LiAgAl2S4 (I-4); PET-MAD-S 1.6 (machine-learned potential); V/N 20.6 Å³/atom
LaCd2 (P6/mmm); HISS; V/N 27.5 Å³/atom
AlGaSe5 (I-4), under 2 GPa pressure; PET-OMAD-S (machine-learned potential); V/N 22.2 Å³/atom
Ti2MoNi (P4/mmm); rev-vdW-DF2; V/N 14.5 Å³/atom
CuAg2VTe4 (P-42m); LDA; V/N 26.9 Å³/atom
Ag2SnGeBr6 (R3), -4.5% strain applied along the [0001] axis; r²SCAN+SOC; V/N 31.8 Å³/atom
Pt3In4 (R-3m); PBEsol; V/N 19.2 Å³/atom
Sr2RuAlO6 (Fm-3m); HSE06 (remark: not the ground state); V/N 11.3 Å³/atom
TaV2C2 (R-3m); MACE-MPA-0 (machine-learned potential); V/N 11.0 Å³/atom
lanthanum sesquioxide (R-3c); PBEsol; V/N 17.1 Å³/atom; vs experiment: La2O3 (Ia-3): volume = 18.62 Å³/atom (diffraction)
Rh3PtAl4 (Pmmm); r²SCAN; V/N 13.5 Å³/atom
Al2NP (R3m), under biaxial strain of -1.2% in the (0001) plane; SCAN+rVV10; V/N 14.6 Å³/atom